First-principles data

YAgZn2Te4 in P3m1, #156 by r2SCAN+rVV10 -> energy of formation -0.78 eV/atom
ThSeBr2 in C2/m by rev-vdW-DF2 -> net moment 0.00 μB/atom
TlBr in R-3 by HSE06 -> calculated least direct gap 2.94 eV; vs experimental value: TlBr (Pm-3m): smallest direct gap 3.05 eV (optical)
BeHF in Cmce, #64 by r2SCAN+rVV10 -> energy of formation -1.73 eV/atom